Computed values

formula & symmetry & case & experimental value & functional & volume [Å3/atom] \\
\hline
ZrTiS$_4$ (zirconium titanium sulfide) & P$\bar{4}$m2 & at 8 GPa & - & RPBE & 18.5 \\
Cd$_5$HgS$_2$Se$_4$ & P3m1 & - & - & Stillinger-Weber (force field) & 26.8 \\
NiAs-type MnSe & - & [1$\bar{1}$00] axis strained uniaxially by +1% & unstrained MnSe (P63mc): volume = 24.70 Å³/atom (diffraction) & PET-OMat-S (machine-learned potential) & 19.3 \\
AcN & P63mc & - & - & MACE-MPA-0 (machine-learned potential) & 25.1 \\
21R-SiC & R3m & +1.5% uniaxial strain along [1-100] & unstrained SiC (P3m1): volume = 10.33 Å³/atom (diffraction) & PET-MAD-S 1.6 (machine-learned potential) & 10.5 \\
In2Ga2SeTe3 & Fmm2 & - & - & MACE-MPA-0 (machine-learned potential) & 30.5 \\
YAlN$_2$ (yttrium aluminum nitride) & P3m1 & - & - & MACE-MPA-0 (machine-learned potential) & 11.6 \\
AsAlN2 & P3m1 & - & - & AM05 & 13.8 \\
CsGeClI2 & P4/mmm & - & - & rev-vdW-DF2 & 38.6 \\
MnNiPI & P3m1 & - & - & DFT-PBE & 18.5 \\
SnSiN2O & Cc & - & - & DFT-PBE & 15.3 \\
La$_3$YAl$_4$O$_{12}$ (lanthanum yttrium aluminum oxide) & Im$\bar{3}$m & at 3 GPa & - & DFT-PBEsol & 10.4 \\
LuAlHfO$_5$ (lutetium aluminum hafnium oxide) & Amm2 & - & - & optB88-vdW & 13.4 \\
Ag3Sb & Pmm2 & - & volume = 18.69 Å³/atom (diffraction) & DFT-PBEsol & 18.8 \\
InAl$_3$Sb$_4$ (indium aluminum antimonide) & Pmm2 & -0.75% (100) biaxial strain & - & DFT-PBE & 31.3 \\
HgZn2SeTe2 & P3m1 & at 2 GPa & - & Stillinger-Weber (force field) & 27.0 \\